Computed values

Within SevenNet-0+D3(BJ) (machine-learned potential), rutile HfO2 [P42/mnm] (+2% uniaxial strain along [110]) is found to have a strain energy of 5.418 meV/atom and an axial stress under uniaxial loading (tensile positive) of 6.821 GPa.

LiYTa [P63/mmc] was studied in GGA-PBE, where its ρ equals 7.248 g/cm3, its mean NN distance equals 2.730 angstrom, its cell parameter a equals 5.179 angstrom, its c equals 5.460 angstrom and its average Y-site bond length (11 nearest neighbors) equals 3.105 angstrom.

Within GGA-PBE, In2MnPbTe4 [I-42m] is found to have a calculated bandgap energy of 0.00 eV.

Ca2Pd2Ge [Fdd2] ((100)-plane biaxial strain: +1%) was studied in CHGNet 0.3.0 (machine-learned potential), where its volume equals 21.9 Å^3/atom.

fluorite zirconium oxide (at 6 gigapascals) was studied in GGA-PBE (remark: without LO-TO splitting), where its ω_max(Γ) equals 569 1/cm. Experimentally, ZrO2 (monoclinic, P21/c) at ambient pressure has a highest zone-centre phonon of 757 cm⁻¹ (highest Raman-active mode, Raman spectroscopy).

Within GFN1-xTB (tight binding), GaAlAs2 [P3m1] is found to have a volume of 22.8 Å^3/atom.

In2Ge2O5 [P-3m1] was studied in rVV10 (remark: doubtful), where its directionally averaged hole effective mass (harmonic mean) equals 1.187 m_0.

zinc telluride [F-43m] ((110)-plane biaxial strain: +1%) was studied in WC, where its strain energy equals 1.669 meV/atom and its avg. in-plane stress (+ = tension) equals 0.899 GPa.

Si4GeSn3 [P2] was studied in GGA-PBEsol, where its E_f equals 0.12 eV atom⁻¹.

Within r²SCAN, MgTiCo6C2 [P4/mmm] (-2% strain applied along the [100] axis) (remark: doubtful: the average over energy may be far from the value at the Fermi level itself, and can even change the other way) is found to have an electronic density of states near the Fermi level (within about 0.2 eV) of 0.440 states/eV per atom.

Within HSE, YCu3Se3 [R-3] is found to have a calculated bandgap energy of 1.93 eV. When YCu3Se3 (trigonal, P-3) is measured, the band gap is 0.88 eV (thermal gap from conductivity).

NiCu4 [C2/m] ((001) in-plane biaxial strain of +3%, no out-of-plane cell relaxation) was studied in EAM (force field), where its strain energy equals 17.93 meV/atom and its avg. in-plane stress (+ = tension) equals 7.465 GPa.

Within GGA-PBE, WMo3S5Se3 [Cm] ((100) in-plane biaxial strain of +1.5%, no out-of-plane cell relaxation) is found to have a calculated Eg^dir of 1.389 eV.

Within EAM (force field), TaMoCo3Ni3 [Pm] is found to have a B0 of 134 GPa.

InGa2B2As5 [I-4m2] was studied in GGA-PBEsol, where its C33 equals 154.7 GPa, its C44 equals 60.61 GPa, its ν_VRH equals 0.250, its empirical Vickers hardness estimate equals 7.659 GPa, its polycrystalline longitudinal sound velocity equals 5.266 km s⁻¹ and its isotropic aggregate VS equals 3.040 km s⁻¹.

Within GGA-PBE, Al4PAs2Sb [Pmm2] is found to have a cell parameter a of 4.097 angstrom, a lattice constant b of 8.214 angstrom, a c of 5.772 angstrom, a ρ of 3.509 g/cm3 and a mean NN distance of 2.463 angstrom.

Within r²SCAN, beryllium monoxide [P42/mnm] is found to have a cell parameter a of 4.612 angstrom, a c of 2.686 angstrom, a ρ of 2.908 g/cm3 and a mean NN distance of 1.614 angstrom. Experiment gives it a = 4.75, c = 2.47 Å (diffraction) and a density of 2.69 g/cm³ (beta, tetragonal).

Zr3Sn3N8 [R-3m] was studied in LDA (VWN) (remark: doubtful), where its directionally averaged hole effective mass (harmonic mean) equals 0.970 m_0.

Cd2Zn2S3Se [P3m1] was studied in Stillinger-Weber (force field), where its volume equals 23.1 Å^3/atom.

Hg4SSeTe2 [R3m] was studied in Stillinger-Weber (force field), where its B0 equals 49 GPa.

Cu3In [Pm-3m] was studied in MACE-MPA-0 (machine-learned potential), where its lowest zone-centre optic mode frequency (negative when imaginary) equals 95.56 1/cm.

MnFeBO4 [Pnma] was studied in PBE+U, where its net magnetization equals 0.00 μB per atom.

Ga5P3As2 [Imm2] was studied in GGA-PBEsol, where its B0 equals 78 GPa.

Ba2SnTiO6 [P4/mmm] ((001)-plane biaxial strain: -3%) was studied in HSE, where its calculated Eg^dir equals 3.540 eV.